{"formula": "BeMg3Se4", "sg": "P-43m", "xc": "LDA", "atomic volume [Å^3/atom]": 23}
{"formula": "Al4CdN4Te", "sg": "R3m", "xc": "r²SCAN", "atomic volume [Å^3/atom]": 14}
{"formula": "B2 RuTi", "case": "-1.5% strain applied along the [111] axis", "lab value": "unstrained RuTi (Pm-3m): volume = 14.42 Å³/atom (diffraction)", "xc": "LDA", "atomic volume [Å^3/atom]": 14}
{"formula": "Mg2CdZnSe4", "sg": "Amm2", "xc": "r²SCAN", "atomic volume [Å^3/atom]": 26}
{"formula": "Sn2Ag2CaBa", "sg": "Imm2", "case": "-2.25% (100) biaxial strain", "xc": "PBEsol", "atomic volume [Å^3/atom]": 26}
{"formula": "Sc3MgO", "sg": "Pm-3m", "xc": "PBEsol", "atomic volume [Å^3/atom]": 18}
{"formula": "Ni3Co", "sg": "R-3m", "xc": "HSE06", "remark": "doubtful: the cells may be in different spin or electronic states, so their differences needn't come from the stated change", "atomic volume [Å^3/atom]": 11}
{"formula": "FeTiB2", "sg": "Amm2", "xc": "SevenNet-l3i5 (machine-learned potential)", "atomic volume [Å^3/atom]": 9}